DFT results

## LaY (P6̄m2), at 4 GPa
LDA results
lattice constant a: 3.437 Å
unit cell dimension c: 5.600 Å
volumetric mass density: 6.604 g/cm³
⟨d_NN⟩: 3.432 Å
shortest interatomic distance involving Y: 3.432 Å

## wurtzite AlSb (P63mc)
PBEsol results
lattice constant a: 4.339 Å
unit cell dimension c: 7.144 Å
volumetric mass density: 4.241 g/cm³
⟨d_NN⟩: 2.662 Å
shortest interatomic distance involving Al: 2.662 Å
experiment: AlSb (cubic, F-43m): density 4.26 g/cm³ (298 K)

## MnFe2Ni9 (Cmmm), -1.5% biaxial strain in the (100) plane
PBEsol results
lattice constant a: 5.001 Å
cell length b: 14.61 Å
unit cell dimension c: 3.445 Å
volumetric mass density: 9.167 g/cm³
⟨d_NN⟩: 2.425 Å
minimum distance from Ni to its nearest neighbors: 2.421 Å

## Nb₃B₄ (Immm), -2% biaxial strain in the (001) plane
PBE results
lattice constant a: 3.085 Å
cell length b: 3.241 Å
unit cell dimension c: 14.28 Å
volumetric mass density: 7.487 g/cm³
⟨d_NN⟩: 2.058 Å
minimum distance from Nb to its nearest neighbors: 2.366 Å
experiment: Nb3B4 (Immm): a = 3.137, b = 3.305, c = 14.82 Å (diffraction, on the paper's own axes); unstrained Nb3B4 (Immm): density 7.3 g/cm³

## γ-SnF2 (P41212)
PBEsol results
lattice constant a: 5.067 Å
unit cell dimension c: 8.176 Å
volumetric mass density: 4.959 g/cm³
⟨d_NN⟩: 2.131 Å
shortest interatomic distance involving Sn: 2.131 Å
experiment: SnF2 (monoclinic, C2/c): density 4.8749 g/cm³ (single crystal, 293 K, buoyancy)

## ordered Sn₀.₅Si₀.₅O₂ (Ima2)
PBE results
lattice constant a: 5.570 Å
cell length b: 9.522 Å
unit cell dimension c: 10.84 Å
volumetric mass density: 2.435 g/cm³
⟨d_NN⟩: 1.731 Å

## LaBiTi₂O₆ (P4/mmm), at 12 GPa
PBEsol results
lattice constant a: 3.837 Å
unit cell dimension c: 7.774 Å
volumetric mass density: 7.829 g/cm³
⟨d_NN⟩: 2.077 Å
minimum distance from Ti to its nearest neighbors: 1.922 Å
first-shell Ti bond distance (max.): 1.956 Å

## Mo₃VS₈ (P6̄m2), -4.5% biaxial strain in the (0001) plane
PBE+D3(BJ) results
lattice constant a: 3.005 Å
unit cell dimension c: 24.30 Å
volumetric mass density: 5.202 g/cm³
⟨d_NN⟩: 2.355 Å
minimum distance from V to its nearest neighbors: 2.306 Å
first-shell V bond distance (max.): 2.306 Å

## GeZn₂PSb (P4mm)
PBE results
lattice constant a: 3.967 Å
unit cell dimension c: 7.145 Å
volumetric mass density: 5.259 g/cm³
⟨d_NN⟩: 2.685 Å
minimum distance from Zn to its nearest neighbors: 2.611 Å
first-shell Zn bond distance (max.): 3.011 Å

## V₂NbTa₂C₅ (Immm), +2.4% uniaxial strain along [010]
PBE results
lattice constant a: 3.085 Å
cell length b: 4.488 Å
unit cell dimension c: 15.38 Å
volumetric mass density: 9.618 g/cm³
⟨d_NN⟩: 2.162 Å
minimum distance from V to its nearest neighbors: 2.141 Å

## Ta3NbC2N2 (P3m1), -1% uniaxial strain along [0001]
PBE results
lattice constant a: 3.283 Å
unit cell dimension c: 11.70 Å
volumetric mass density: 10.46 g/cm³
⟨d_NN⟩: 2.040 Å
minimum distance from Ta to its nearest neighbors: 2.024 Å
first-shell Ta bond distance (max.): 2.103 Å

## Tm2Cu9Mn3P7 (Pm)
PBE results
lattice constant a: 9.511 Å
cell length b: 3.747 Å
unit cell dimension c: 9.525 Å
β angle of the conventional unit cell: 119.9 deg

## Cd5ZnS6 (R3), -2% biaxial strain in the (0001) plane
PBEsol results
lattice constant a: 6.906 Å
unit cell dimension c: 20.25 Å
volumetric mass density: 4.882 g/cm³
⟨d_NN⟩: 2.422 Å
minimum distance from Zn to its nearest neighbors: 2.321 Å
first-shell Zn bond distance (max.): 2.341 Å

## Ru4Pt2NiAl7 (P4mm), -1.6% uniaxial strain along [110]
r2SCAN results
lattice constant a: 3.001 Å
unit cell dimension c: 20.56 Å
volumetric mass density: 9.346 g/cm³
⟨d_NN⟩: 2.528 Å
minimum distance from Pt to its nearest neighbors: 2.593 Å
first-shell Pt bond distance (max.): 3.001 Å

## TiCoSi (Pnma), +1.5% uniaxial strain along [010]
PBE results
lattice constant a: 6.096 Å
cell length b: 3.768 Å
unit cell dimension c: 6.866 Å
volumetric mass density: 5.680 g/cm³
⟨d_NN⟩: 2.408 Å
minimum distance from Si to its nearest neighbors: 2.298 Å
experiment: TiCoSi (Pnma): a = 6.1 Å (powder, Guinier X-ray diffraction, on the paper's own axes)

## AlPO₄ (P2₁), -3% biaxial strain in the (010) plane
PBE results
lattice constant a: 4.934 Å
cell length b: 8.517 Å
unit cell dimension c: 5.007 Å
volumetric mass density: 2.211 g/cm³
⟨d_NN⟩: 1.573 Å
minimum distance from Al to its nearest neighbors: 1.742 Å
experiment: unstrained AlPO4 (phase not stated): density 2.6 g/cm³ (298 K)

## NdCo₂GaAl₂ (Cmcm)
PBE results
lattice constant a: 9.814 Å
cell length b: 7.720 Å
unit cell dimension c: 5.257 Å

## InGaS2 (P-6m2)
PBE+D3(BJ) results
lattice constant a: 3.727 Å
unit cell dimension c: 15.84 Å
volumetric mass density: 4.333 g/cm³
⟨d_NN⟩: 2.441 Å
minimum distance from S to its nearest neighbors: 2.382 Å
first-shell S bond distance (max.): 2.500 Å

## Ti2NiAl5 (P2), at 4 GPa
PBEsol results
lattice constant a: 4.679 Å
cell length b: 5.489 Å
unit cell dimension c: 4.748 Å
volumetric mass density: 4.128 g/cm³
⟨d_NN⟩: 2.639 Å
minimum distance from Ti to its nearest neighbors: 2.620 Å

## TiNiGe (Pnma)
PBEsol results
lattice constant a: 6.180 Å
cell length b: 3.707 Å
unit cell dimension c: 7.076 Å
volumetric mass density: 7.343 g/cm³
⟨d_NN⟩: 2.424 Å
experiment: a = 6.244, b = 3.747, c = 7.147 Å (powder, experimental cell quoted from ICSD 53862, on the paper's own axes), density 7.11 g/cm³ (NiTiSi type, 293 K, X-ray density, X-ray diffraction)

## Rb₄HCl₃ (P4/mmm)
PBEsol results
lattice constant a: 4.567 Å
unit cell dimension c: 12.82 Å
volumetric mass density: 2.788 g/cm³
⟨d_NN⟩: 3.153 Å

## α-Ta2C (P-3m1)
PBEsol results
lattice constant a: 3.098 Å
unit cell dimension c: 4.924 Å
volumetric mass density: 15.17 g/cm³
⟨d_NN⟩: 2.180 Å
experiment: a = 3.105, c = 4.944 Å (hcp), density 15 g/cm³

## RbTe₂Se₆ (R3̄m), at 2 GPa
r2SCAN results
lattice constant a: 9.272 Å
unit cell dimension c: 23.77 Å
volumetric mass density: 4.586 g/cm³
⟨d_NN⟩: 2.692 Å
minimum distance from Te to its nearest neighbors: 2.664 Å
first-shell Te bond distance (max.): 2.949 Å

## AlB₃N₄ (P4̄m2)
r2SCAN results
lattice constant a: 2.671 Å
unit cell dimension c: 7.766 Å
volumetric mass density: 3.461 g/cm³
⟨d_NN⟩: 1.626 Å
minimum distance from Al to its nearest neighbors: 1.813 Å
first-shell Al bond distance (max.): 1.813 Å